Simulation summary

Formula	Symmetry	Case	Method	Remark	Result	experiment
RuIr2Zn6Pd3	Cmmm	-	r2SCAN	-	volume 13.7 Å³/atom	-
La2AgSi	Pmmm	-	MACE-MPA-0 (machine-learned potential)	doubtful: it relaxed to a cell whose proportions differ from the given one's by over 8%	shear modulus (Hill average) 11.12 GPa; Young's modulus (Hill average) 31.10 GPa; elastic constant C11 58.88 GPa; elastic constant C12 52.18 GPa; elastic constant C13 45.43 GPa; elastic constant C33 56.24 GPa	-
VTaC	P21/m	-	r2SCAN	-	phonon-limited resistivity at 300 K 23.8 μΩ cm	-
GaInAsSb	P3m1	-	PBEsol	-	formation energy -0.14 eV/atom	-
SrCaAg2P2	P-3m1	-	PET-OMAD-S (machine-learned potential)	-	bulk modulus 62 GPa	-
magnesium cadmium telluride (MgCdTe2)	P-4m2	-	PBEsol	without LO-TO splitting	highest zone-center phonon frequency 276 cm-1	-
CaSr2Sb2	P-3m1	-	PET-OMAD-S (machine-learned potential)	-	volume 35.4 Å³/atom	-
GaAsS3Se	P1	-	PBEsol	-	volume 24.0 Å³/atom	-
half-Heusler TiPtGe	F-43m	-	r2SCAN0	-	volume 17.2 Å³/atom	-
BeCu2BrCl3	Cm	-	PET-OMat-S (machine-learned potential)	-	lowest optical phonon at the zone centre (negative if imaginary) 49.10 cm⁻¹	-
intermetallic HfRuNiAl	F-43m	-	PET-OMat-S (machine-learned potential)	-	formation energy -0.65 eV/atom	-
Na3PS4	Pmn21	-	HSE06	-	lowest optical phonon at the zone centre (negative if imaginary) 39.93 cm⁻¹	-
AgTeF6	Fm-3m	-	vdW-DF-cx	without LO-TO splitting	highest zone-center phonon frequency 452 cm-1	-
CdBeGe2As4	I-42m	-	r2SCAN	-	density 5.266 g/cm³; mean distance to the nearest neighbour 2.347 Å; lattice constant a 5.648 Å; lattice constant c 11.20 Å; mean distance from the Cd site to its 4 nearest neighbours 2.581 Å	-
barium bismuth aluminum oxide (BaBi2Al2O7)	R32	biaxially strained by +0.75% in the (0001) plane	MACE-MPA-0 (machine-learned potential)	-	lowest optical phonon at the zone centre (negative if imaginary) -47.42 cm⁻¹	-
Pb3SnSe3S	Cm	-	PBEsol	-	bulk modulus 55 GPa	-
intermetallic MnGa	Pm-3m	-	v2-sregTM	-	net magnetic moment 1.58 μB/atom	-
intermetallic CoFe8	I4/mmm	-	HISS	-	density of states within about 0.2 eV of the Fermi level 0.446 states/eV per atom	-
intermetallic Mo2RhCo	Pmmm	-	BLYP	-	density of states within about 0.2 eV of the Fermi level 0.651 states/eV per atom; mean Fermi velocity 4.705 10⁵ m/s	-
barium strontium magnesium arsenide (BaSr3Mg2As4)	Cm	-	vdW-DF	-	formation energy -1.22 eV/atom	-
CsKPdGe2	P-6m2	-1% biaxial strain in the (10-10) plane	PBEsol	-	lowest optical phonon at the zone centre (negative if imaginary) -31.21 cm⁻¹	-
In2O3	P63/mmc	at 4 GPa	mBEEF	-	theoretical band gap 1.44 eV	In2O3 (Ia-3) at ambient pressure: band gap = 2.8 eV (indirect)
Hg3MgS2Te2	Amm2	-	PET-OMAD-S (machine-learned potential)	-	lowest optical phonon at the zone centre (negative if imaginary) 11.72 cm⁻¹	-
nickel tungsten oxide (NiWO4)	P2/c	biaxially strained by +3% in the (100) plane	r2SCAN	not the ground state	largest spin moment on one atom 1.688 μB; energy relative to the unstrained cell 17.08 meV/atom; mean in-plane stress, positive in tension 8.504 GPa	NiWO4 (P2/c): ordered moment = 2.25 μB (for Ni, by neutron diffraction, on a single crystal)
MgO	Fm-3m	+4.5% shear strain between [001] and [110]	r2SCAN+D3(BJ)	without LO-TO splitting	highest zone-center phonon frequency 414 cm-1	unstrained MgO (rocksalt, Fm-3m): highest zone-centre phonon = 396.5 cm⁻¹ (single crystal, 295 K, infrared reflectance)
indium gallium aluminum nitride (InGaAl3N5)	R3m	-	PET-OMAD-S (machine-learned potential)	-	shear modulus (Hill average) 91.85 GPa; Young's modulus (Hill average) 234.6 GPa; elastic constant C11 317.2 GPa; elastic constant C12 110.6 GPa; elastic constant C13 86.81 GPa; elastic constant C33 379.7 GPa	-
cesium sodium sulfide (CsNaS)	P4_2/mmc	-	r2SCAN	-	hole mass (harmonic mean over directions) 1.946 m_e	-
InNaGeO4	I-4	-	PBEsol	-	elastic constant C33 48.42 GPa; elastic constant C44 26.12 GPa; Poisson's ratio (Hill average) 0.331; longitudinal speed of sound in a polycrystal 3.964 km/s; transverse speed of sound in a polycrystal 1.995 km/s; elastic Debye temperature 263.4 K	-
SnMn4Mg4Si2Ge	I4mm	-	PBEsol+SOC	-	density of states within about 0.4 eV of the Fermi level 0.679 states/eV per atom; largest spin moment on one atom 2.434 μB; largest orbital moment on one atom, in size 0.027 μB	-
silver antimonide (AgSb)	I4_1/amd	-	LDA	doubtful	mean Fermi velocity 8.210 10⁵ m/s	-
ScPO4	Cmmm	-	PBEsol	-	hole mass (harmonic mean over directions) 1.919 m_e; shear modulus (Hill average) 127.1 GPa; Young's modulus (Hill average) 321.2 GPa; Poisson's ratio (Hill average) 0.264; longitudinal speed of sound in a polycrystal 9.866 km/s	-
Zn5MgS3Se3	P3m1	-	MACE-MPA-0 (machine-learned potential)	-	volume 22.5 Å³/atom	-